Compound	Symmetry	System	lab value	Method	Computed VBM–CBM gap [eV]
SnTeS4	P-1	+0.5% biaxial strain in the (100) plane	-	GW (G₀W₀@r²SCAN)	1.5
Pt<sub>5</sub>CuP	P4/mmm, no. 123	uniaxial [100] strain of +1.2%	-	LDA	0.0
Hg<sub>4</sub>Zn<sub>2</sub>S<sub>3</sub>Te<sub>3</sub>	P3m1, no. 156	at p = 4.5 GPa	-	WC	0.0
Cs3H2F	Cmcm	-	-	PBE0	4.4
CuSn<sub>2</sub>Te<sub>3</sub>	Immm, no. 71	uniaxial [100] strain of +3.6%	-	PBEsol	0.0
Cd<sub>3</sub>Pb<sub>2</sub>Se<sub>5</sub>	Imm2, no. 44	-	-	HSE06	1.9
Cs2KAg3O6 (cesium potassium silver oxide)	#12	lattice parameters set to KRb2Ag3O6 values	-	r²SCAN+D4	1.0
Zn2SiO4	I-42d	-	Zn2SiO4 (willemite, R-3): band gap 5.4 eV	HSE06	4.7
CeZnCd	P-62m	-	-	HSE12s	0.0
Rb<sub>2</sub>UO<sub>4</sub>	I4/mmm, no. 139	-	-	TASK	2.4
MnFeNi<sub>4</sub>Ga<sub>2</sub>	P4/mmm, no. 123	-	-	PBEsol+DMFT	0.0
C5H8Cl8Ta2O5	P21/c	-	-	HSE06+D3(BJ)	4.1
Al8Pb	I4/mmm	-	-	HSE06	0.0
Cd<sub>3</sub>ZnS<sub>3</sub>Te	P3m1, no. 156	at p = 1 GPa	-	r²SCAN0	1.6
Pd<sub>3</sub>NiGe<sub>4</sub>	Pm, no. 6	-	-	PBEsol	0.0
Y<sub>2</sub>Ga<sub>4</sub>ScAlN<sub>8</sub>	Amm2, no. 38	uniaxial [001] strain of -1%	-	r2SCAN	1.9
Ag5F4I	I4/m	-	-	HSE06	1.7
BaIn<sub>2</sub>O<sub>4</sub>	P2<sub>1</sub>/m, no. 11	biaxially strained by -1.6% in the (100) plane	unstrained BaIn2O4 (monoclinic, P21/c): band gap 2.8 eV (powder, diffuse reflectance)	HSE06	3.8
Ag<sub>5</sub>RhPt<sub>2</sub>	P3m1, no. 156	using the Fe<sub>5</sub>RhPt<sub>2</sub> cell parameters	-	PBEsol	0.0
Pb<sub>5</sub>Zn<sub>2</sub>Se<sub>2</sub>Te<sub>5</sub>	R3m, no. 160	using the Pb<sub>5</sub>Cd<sub>2</sub>Se<sub>2</sub>Te<sub>5</sub> cell parameters	-	HSE06	0.6
Kr	Fm-3m, no. 225	-	Kr (solid, Fm-3m): band gap 11.7 eV (20 K, optical absorption)	B3LYP	8.8
zinc-blende WN	-	-	-	LAK	0.0
YNiAl3	Pnma	+0.75% uniaxial strain along [010]	-	LDA	0.0
C<sub>4</sub>H<sub>21</sub>NO<sub>6</sub>	P2<sub>1</sub>/m, no. 11	at p = 1 GPa	-	DD-r²SCANH	8.8